DFT results

HSE06@PBE predicts that cubic pyrochlore Ca2Ta2O7 (+1.5% biaxial strain in the (111) plane, other dimensions held) has a theoretical energy gap of 4.29 eV. DFT (r2SCAN) gives cubic Y2O3 (Ia-3) (+2.4% biaxial strain in the (001) plane) a density ρ of 4.911 g/cm³, a ⟨dNN⟩ of 2.270 Å, a shortest Y–X distance (X in the first shell) of 2.262 Å, a longest Y bond length in the first coordination shell of 2.361 Å and an out-of-plane strain ε⊥ for the (001) orientation of -2.496 %. When unstrained Y2O3 (cubic, Mn2O3 type, Ia-3) is measured, the density is 5.01 g/cm³ (X-ray cell dimensions). SevenNet-l3i5 (machine-learned potential) gives Pr3ZnC (Pm-3m) a lowest zone-center optical phonon frequency (negative if imaginary) of 44.57 cm^-1. vdW-DF-C09 gives ordered Ge0.25Si0.75O2 (C2/m) a CBM effective mass of 0.45 m_0. mBJ predicts that ordered Rb0.5Li0.5F (C2/c) (+2% uniaxial strain along [100]) has a theoretical energy gap of 9.99 eV. DFT-PBE gives CrWN2 (Pmm2) (-1% uniaxial strain along [010]) a volume of 9.3 Å3/atom. PET-OMat-S (machine-learned potential) gives Co2PdNi3 (P3m1) a GH of 89.37 GPa, a polycrystalline Young's modulus (Hill) of 231.1 GPa, an elastic tensor component C11 of 335.7 GPa, an elastic tensor component C12 of 131.0 GPa, an elastic tensor component C13 of 98.00 GPa and an elastic tensor component C33 of 347.5 GPa. DFT-PBEsol gives TiMoN2 (P6_3/mmc) a DOS near EF (about ±0.2 eV) of 0.402 states/eV per atom. CHGNet 0.3.0 (machine-learned potential) predicts that Bi2RuFeO6 (R3) has a GH of 22.00 GPa, a polycrystalline Young's modulus (Hill) of 59.97 GPa, an elastic tensor component C11 of 130.2 GPa, an elastic tensor component C12 of 89.64 GPa, an elastic tensor component C13 of 49.42 GPa and an elastic tensor component C33 of 73.99 GPa. rev-vdW-DF2 predicts that WCrP2Cl2 (P-6m2) has a DOS near EF (about ±0.2 eV) of 0.829 states/eV per atom. DFT-PBEsol predicts that zinc-blende BP (F-43m) has an E_form of -0.44 eV per atom. Experiment gives it a formation enthalpy of -115.5 kJ/mol, or -0.5984 eV/atom (298 K, fluorine combustion calorimetry). r²SCAN+D3(BJ) predicts that ordered Sc0.75In0.25N (R-3m) has a hole conductivity effective mass (directional harmonic mean) of 0.409 m_0. DFT-PBEsol predicts that ordered Cr3Ga0.5Al0.5 (Pm-3) has a density ρ of 7.216 g/cm³, a ⟨dNN⟩ of 2.338 Å, an a-axis length of 4.548 Å and an average of the 14 shortest interatomic distances from the Cr site of 2.642 Å. rev-vdW-DF2 predicts that SnReS2Se2 (P3m1) has an E_form of -0.11 eV per atom. DFT-PBE predicts that CoNiO2 (P2/m) (+1.6% biaxial strain in the (100) plane) has a largest local magnetic moment (spin contribution) of 2.415 μB, an elastic strain energy of 3.214 meV per atom and a ⟨σ∥⟩ (tension positive) of 3.685 GPa. HSE06@PBE predicts that ordered Mg0.25Zn0.75O (P3m1) (-1% biaxial strain in the (0001) plane) has a theoretical energy gap of 2.99 eV. Experimentally, Mg0.25Zn0.75O (alloy, wurtzite, P63mc) has a band gap of 3.8 eV (film, 300 K, optical absorption).